N12 predicts that cubic NbCo₂Zn (Fm3̄m, #225) has a density of electronic states g(E) within roughly 0.2 eV on either side of the Fermi level of 0.740 states/eV per atom, an average band velocity magnitude at E_F of 2.164 10⁵ m/s, a spin polarization P close to the Fermi level of 49.15 % and a max. atomic spin moment m_s of 0.487 μ_B.

HISS gives trigonal TiSn₃S₃Se₅ (P3m1, #156) (uniaxial strain ε = +1.6% along [11̄00]) (remark: doubtful: the cells may differ in a second way, such as a distortion that only some of them made, so their differences needn't come from the stated change) a computed minimum direct band gap of 1.417 eV.

PET-MAD-S 1.6 (machine-learned potential) predicts that hexagonal TaN (P6̄2m, #189) has an average volume per atom of 11.5 Å3/atom. Measurements on it find a volume of 11.34 Å³/atom (diffraction).

rSCAN gives MgScPtCu (F-43m) a density of electronic states g(E) within roughly 0.2 eV on either side of the Fermi level of 0.547 states/eV per atom and an average band velocity magnitude at E_F of 6.361 10⁵ m/s.

HSE06 gives tetragonal LaNbO₄ (P4/nbm, #125) a ρ of 5.907 g/cm^3, a mean nearest-neighbor separation of 1.971 angstrom, an a of 5.662 angstrom, a c-axis length of 5.188 angstrom and an average nearest-neighbor distance at the 6-coordinate La site of 2.504 angstrom. Measurements on LaNbO4 (monoclinic, C2/c) find a density of 5.906 g/cm³ (powder, X-ray density, XRD unit cell).

sX-LDA gives Ti3Ru (Cmcm) (remark: doubtful: it includes the strain energy of another functional's geometry) a relative energy E_rel (reference: Immm structure) of 55.87 meV atom⁻¹.

r2SCAN predicts that ZB InP (uniaxial strain ε = +1.6% along [110]) has a ρ of 4.666 g/cm^3, a mean nearest-neighbor separation of 2.559 angstrom, a distance from indium to the closest atom in its first coordination shell of 2.559 angstrom, a maximum first-shell In–neighbour separation r_max of 2.569 angstrom and an average transverse strain of -0.442 %. Measurements on unstrained InP (F-43m) find a density of 4.79 g/cm³ (theoretical density).

PBEsol predicts that tetragonal Mg₂NbZn₃ (P4/mmm, #123) has a lowest zone-center optical phonon frequency (negative if imaginary) of 84.86 cm^-1.

HSE06 predicts that MnGaSn (I4mm) (+1% biaxial strain in the (001) plane) has a computed electronic band gap of 0.00 eV.

HSE06 gives tetragonal CdZn₂Ga (P4/mmm, #123) a lowest zone-center optical phonon frequency (negative if imaginary) of 44.80 cm^-1.

PBEsol gives Y4CNO2 (I4/mmm) a lowest zone-center optical phonon frequency (negative if imaginary) of 176.3 cm^-1, a phonon-limited basal-plane resistivity at 300 K of 20.96 micro-ohm cm, a phonon resistivity ρ_ph parallel to c at T = 300 K of 22.16 micro-ohm cm, an electron-phonon coupling parameter of 0.312 and an average distance an electron travels between collisions at 300 K of 10.40 nm.

r2SCAN gives NbV2Al3 (C2/m) a ρ of 5.101 g/cm^3, a mean nearest-neighbor separation of 2.667 angstrom, an a of 9.022 angstrom, a lattice constant b of 3.869 angstrom, a c-axis length of 5.565 angstrom and a lattice parameter β (conventional cell) of 112.5 deg.

BEEF-vdW predicts that rhombohedral ordered Mg₁.₅Hg₀.₅IrCu₃ (R3m, #160) has a computed electronic band gap of 0.00 eV.

PBEsol predicts that KLaGeF6 (P3) has a B_0 of 42 GPa.

r2SCAN gives orthorhombic Sc₂FeRuIn₂ (Amm2, #38) (uniaxial strain ε = +3.6% along [100]) a strain energy of 11.39 meV atom⁻¹ and a stress along the uniaxial loading direction (positive for tension) of 5.725 GPa.

MS1 predicts that NbLiCu4 (F-43m) has a density of electronic states g(E) within roughly 0.2 eV on either side of the Fermi level of 0.632 states/eV per atom.